DFT-r2SCAN run on PtGe [C2221, #20] finished: mean atomic volume = 17.1 A^3/atom [experimental value: PtGe (Pnma): volume 16.08 Å³/atom (diffraction)]
DFT-r2SCAN run on Ga15RhON15 [Cm, #8] finished: modulus of rigidity = 102 GPa, Young's modulus E = 259 GPa
DFT (LDA) run on Ti4Ta2Sn3C4 [P-6m2, #187] finished: density ρ = 8.84 g/cm^3, decomposition energy ΔE_d (compound minus competing phases) = -30 meV/atom, DOS at the Fermi level = 0.36 per eV per atom
DFT-HSE06 run on Ba7Cu8HgSi16O48 [C2, #5] (remark: the magnetic order is undecided) finished: largest atom-resolved magnetic moment = 0.74 μ_B, saturation magnetisation μ_0M_s = 0.00 T, FM stabilisation energy against the most favourable competing order = -1.7 meV per magnetic atom
DFT-r2SCAN run on Ti2IrO6 [P42/mnm, #136], (110) facet finished: γ_surf = 0.96 J/m2
DFT-r2SCAN run on Ba8Bi4Sc3GaO24 [Pm-3m, #221] finished: incompressibility = 138 GPa
DFT-r2SCAN run on NdBCS [Cmce, #64] (remark: 4f levels left out) finished: calculated direct gap E_g^dir = 0.59 eV
DFT-r2SCAN run on RbTiO3 [P-1, #2] finished: mean atomic volume = 15.8 A^3/atom